When KrF2 (P21/c) is calculated with r2SCAN+rVV10, the density is 3.88 g/cm³ and the cohesive energy is 0.74 eV/atom. As measured, KrF2 (tetragonal) has a density of 3.24 g/cm³ (298 K).
We ran r2SCAN+rVV10 on Ga$_{2}$Sn$_{2}$O$_{5}$ (Pnma) and found that its density is 6.36 g/cm³, its energy above competing phases is 296 meV/atom and its cohesive energy is 4.58 eV/atom.
We ran r2SCAN meta-GGA on Ir3Cu5 (P4132) and found that its net magnetic moment is 0.0 μB/atom.
We ran r2SCAN+U on MnInO$_{2}$(BO$_{3}$) (P2$_{1}$/c) and found that its formation energy is -2.1 eV/atom.
When CuFeO$_{2}$ (I-42d) is calculated with r2SCAN+U, the density is 5.29 g/cm³ and the energy above competing phases is 97 meV/atom. In experiments on CuFeO2 (delafossite, R-3m), the density is 5.41 g/cm³ (natural mineral).
When Cr4TcMn5H10 (P4/m) is calculated with r2SCAN meta-GGA, the volume is 8 Å³/atom.
When YMnCo$_{4}$ (F-43m) is calculated with revTPSS, the density is 7.82 g/cm³ and the states at Fermi level is 1.22 per eV per atom.
We ran r2SCAN meta-GGA on MnGe (P4/mmm) and found that its largest atomic moment is 3.81 μB, its magnetisation is 0.00 T, its size of the spin polarisation at Fermi level is 0.00 % and its lead of parallel spins over the best other order is -148 meV per magnetic atom. In the lab, MnGe (B20, P213) shows an ordered moment of 1.81 μB (for Mn, neutron powder diffraction). In the lab, MnGe (cubic B20 (FeSi type), P213) shows a saturation moment per atom of 1 μB (ceramic, high-field magnetisation).
We ran r2SCAN+rVV10 on Ru2Pd3Sb5 (P21/c) and found that its density is 9.79 g/cm³, its energy above competing phases is 44 meV/atom, its cohesive energy is 4.39 eV/atom and its states at Fermi level is 0.46 per eV per atom.
When Ca$_{6}$Mg$_{3}$Al(11-1) (P2$_{1}$/m) is calculated with r2SCAN meta-GGA, the surface energy is 0.7 J/m2.
We ran r2SCAN meta-GGA on AuAl$_{5}$Si$_{4}$ (Pmma) and found that its formation energy is 0.0 eV/atom.
We ran r2SCAN+rVV10 on chalcopyrite CuGaSe$_{2}$(101) (I-42d) and found that its surface energy is 0.6 J/m2.